Calculated properties

AuAgLi2 (space group Fm-3m) (on the lattice of AuAgZn2) was studied in PET-OMAD-S (machine-learned potential), where its bulk modulus equals 49 GPa.
L21 AlCu2Ti (at 16 GPa) was studied in PBEsol, where its bulk modulus equals 215 GPa.
Within PBEsol, InBNSb (space group R3m) is found to have a bulk modulus of 96 GPa.
griceite (lithium fluoride) (at 15 GPa) was studied in PBEsol, where its bulk modulus equals 134 GPa. Experimentally, LiF (Fm-3m) at ambient pressure has a bulk modulus of 69.6 GPa.
Within r2SCAN, RhAgCu2 intermetallic (space group P4/mmm, No. 123) is found to have a bulk modulus of 169 GPa.
Within PBEsol, β-brass (CuZn) is found to have a bulk modulus of 137 GPa. In the lab, it shows a bulk modulus of 116 GPa.
Within PET-OMAD-S (machine-learned potential), cristobalite-type germanium(IV) oxide (space group P41212, No. 92) is found to have a bulk modulus of 19 GPa. In the lab, GeO2 (amorphous) shows a bulk modulus of 24 GPa (adiabatic).
Within PBEsol, zinc-blende cadmium(II) telluride is found to have a bulk modulus of 41 GPa. In experiments on it, the bulk modulus is 42 GPa (cubic ZnS type, mean cation polyhedral modulus, equals crystal's by symmetry).
the tantalum niobium carbide TaNbC (space group P3m1, No. 156) was studied in PET-OMat-S (machine-learned potential), where its bulk modulus equals 220 GPa.
BInP2 (space group R3m, No. 160) was studied in PBEsol, where its bulk modulus equals 86 GPa.
Ti2NbCN2 (space group I4/mmm) was studied in PBEsol, where its bulk modulus equals 304 GPa.
ZnIn2 intermetallic (space group Fm-3m, No. 225) was studied in PET-OMat-S (machine-learned potential), where its bulk modulus equals 37 GPa.